An isolated sheet of Br2 Co1 was studied in revPBE, where its VBM depth below vacuum equals 5.7 eV. Within PET-OMat-S (machine-learned potential), PtNi2Cu4 in R3m is found to have a lowest q = 0 optical phonon frequency ν<sub>opt</sub> (minus sign if imaginary) of 42.32 1/cm. Experimentally, In0.5Ga0.5N (alloy, wurtzite, P63mc) has a band gap of 1.75 eV (film, 295 K, optical absorption). InGaN2 in P3m1 (-2% uniaxial strain along [11-20]) was studied in DFT-PBEsol, where its calculated VBM–CBM gap equals 0.2 eV. Experiment gives SiC (3C (zinc blende), F-43m) a highest zone-centre phonon of 797.5 cm⁻¹ (292 K, FTIR reflectance). Within DFT-PBEsol, wurtzite SiC (remark: without LO-TO splitting) is found to have an ω<sub>max</sub>(Γ) of 828 1/cm. Within PBE+D3, Cd2 S3 Se1 Zn2 in P3m1 (+3.6% uniaxial deformation along [1-100], cell otherwise fixed) is found to have a m<sub>e</sub>* of 0.12 m_e. Experimentally, unstrained SiO2 (amorphous) has a band gap of 8.9 eV (approximate). β-tridymite SiO<sub>2</sub> in P6<sub>3</sub>/mmc (under biaxial strain of -0.8% in the (10-10) plane) was studied in PBE+D3(BJ), where its calculated VBM–CBM gap equals 5.5 eV. Ge3 N8 Sn3 in Pm was studied in HSE06@PBE, where its calculated VBM–CBM gap equals 2.0 eV. Experiment gives V3Si (Pm-3n) at ambient pressure a = 4.712 Å. Experiment gives V3Si (cubic, Pm-3n) at ambient pressure a density of 5.74 g/cm³ (theoretical density). A15 V<sub>3</sub>Si (under 4 GPa) was studied in DFT-r2SCAN, where its cell length a equals 4.653 Å, its mass per unit volume equals 5.964 g/cm³, its average nearest-neighbor distance ⟨d<sub>NN</sub>⟩ equals 2.395 Å, its shortest V nearest-neighbour distance equals 2.326 Å, its largest V–ligand distance in the first coordination shell equals 2.849 Å and its relative change in volume ΔV/V<sub>0</sub> equals -1.871 %. HfZr3N4 in Cmmm (+1.12% shear strain between [100] and [001]) was studied in DFT-PBEsol, where its calculated VBM–CBM gap equals 0.0 eV. Cd7 S4 Te4 Zn1 in R3m (+1% axial strain in the [0001] direction) was studied in PET-OMat-S (machine-learned potential), where its strain energy per atom equals 0.522 meV/atom and its σ (uniaxial, tension positive) equals 0.576 GPa. Within MACE-MPA-0 (machine-learned potential), Al5 As5 P1 Sb1 in Cm is found to have a V/N of 24 Å³ per atom. Within DFT-PBEsol, ZrTiO4 in C2/m (+0.8% uniaxial strain along [010]) is found to have a V/N of 13 Å³ per atom. Al1 C4 Si1 Ti6 in P-6m2 was studied in revPBE, where its density of states within about 0.4 eV of the Fermi energy equals 0.330 states/eV per atom. Within PBE+U, BaGe2V2O8 in P-3m1 is found to have a largest on-site spin moment of 1.870 μB. Within SevenNet-0 (machine-learned potential), D022 NbAl3 in I4/mmm (+2.4% uniaxial strain along [001]) is found to have a lowest q = 0 optical phonon frequency ν<sub>opt</sub> (minus sign if imaginary) of 119.5 1/cm. O5 Ta1 V1 in P2<sub>1</sub>/m (+1% uniaxial deformation along [100], cell otherwise fixed) was studied in DFT-PBE, where its m<sub>e</sub>* equals 2.37 m_e. An isolated sheet of S3 Sb2 (biaxially strained in plane by +1.5%) was studied in PBE0@PBE, where its electron affinity (EA) equals 3.7 eV. Within DFT-PBE, Ge1 O8 Zr3 in Amm2 is found to have a calculated VBM–CBM gap of 2.6 eV. Within DFT-PBE, Br1 Ga1 S1 in Pmmn is found to have a m<sub>e</sub>* of 0.66 m_e. Within WC, Ca1 F4 Pb1 in R-3m ((0001)-plane biaxial strain: +2%, cell clamped out of plane) is found to have a calculated min. direct gap of 4.903 eV. In the lab, unstrained ZnS (F-43m) shows a volume of 19.84 Å³/atom (diffraction). Within PBE+D3(BJ), sphalerite (ZnS) (under biaxial strain of -1.5% in the (001) plane) is found to have a V/N of 19 Å³ per atom. Ag1 Al1 Co2 in P-6m2 was studied in optB88-vdW, where its net magnetization equals 0.4 μB per atom. Within DFT (LDA), NiAs-type MoN (under biaxial strain of -0.75% in the (11-20) plane) is found to have a density of states within about 0.2 eV of the Fermi energy of 0.464 states/eV per atom and an average band velocity magnitude at E<sub>F</sub> of 6.958 10⁵ m/s. Mo2 Si4 V1 Zr1 in Pmm2 was studied in DFT-PBE, where its V/N equals 15 Å³ per atom.